With DFT-HSE06, we obtain for Y3Fe2Zn in P4/mmm (remark: doubtful) an elastic stiffness coefficient c44 of 47.84 GPa, a Poisson's ratio (Hill) of 0.223, a v_L (polycrystal) of 4.622 km s⁻¹, a speed of sound (shear waves, polycrystal) of 2.759 km s⁻¹ and a Θ_D (elastic) of 319.5 K.
With BEEF-vdW, we obtain for Zr2Ti2CoIrSi4 in C222 a net spin moment of 0.1 μB per atom.
Calculations on LuGaO3 in Imma (cell parameters taken from LuAlO3) with DD-PBE0 yield a theoretical lowest direct bandgap of 6.683 eV.
Calculations on TaPt in P4/nmm with DFT-HSE06 yield a density of states within about 0.2 eV of the Fermi energy of 0.309 states/eV per atom and a mean carrier speed at the Fermi energy of 7.790 10⁵ m/s.
As measured, GaAl2N3 (alloy, P63mc) has a band gap of 4.87 eV (film, optical transmittance and reflectance). Calculations on GaAl2N3 in P-3m1 with B3PW91 yield a theoretical band-gap energy of 4.6 eV.
Calculations on TaAl in Cmmm with rSCAN yield a density of states within about 0.2 eV of the Fermi energy of 0.367 states/eV per atom and a mean carrier speed at the Fermi energy of 6.179 10⁵ m/s.
Calculations on PdSnTe4 in C2/m (cell parameters taken from PdSnSe4) with rev-vdW-DF2 yield a density of states within about 0.2 eV of the Fermi energy of 0.483 states/eV per atom.
With DFT-PBEsol, we obtain for CsInO2 in R-3m a Θ_D (elastic) of 326.5 K.
Calculations on Ga7NP3Bi3 in R3m with DFT (LDA) (remark: doubtful: it includes the strain energy of another functional's geometry) yield a heat of formation of 0.0 eV per atom.
With HSE12s, we obtain for Ca2AgCd in Fm-3m (cell parameters taken from Ca2AgIn) a density of states within about 0.2 eV of the Fermi energy of 0.809 states/eV per atom and a mean carrier speed at the Fermi energy of 6.367 10⁵ m/s.
With r2SCAN+rVV10, we obtain for CsKIn2Pb2 in P4mm ([100]–[001] shear strain: +1.12%) a strain-induced change in total energy of 0.069 meV atom⁻¹ and a shear stress τ of 0.056 GPa.
With DFT-PBEsol, we obtain for Ag8B3C in Pm-3m a heat of formation of 0.9 eV per atom.
With optPBE-vdW, we obtain for RbCrF6 in R-3 ((0001) in-plane biaxial strain of -3.6%) a theoretical band-gap energy of 0.0 eV.
Calculations on Ca2TaNO3 in Cmcm with DFT-r2SCAN (remark: doubtful) yield a hole effective mass (harmonic mean over directions) of 0.471 mₑ.
With DFT-HSE06, we obtain for RuRhCdSn in F-43m (remark: without LO-TO splitting) a highest optical phonon frequency at Γ of 198 cm^-1.
With evGW@r2SCAN, we obtain for BiPTe2I2 in Pm a theoretical band-gap energy of 1.3 eV.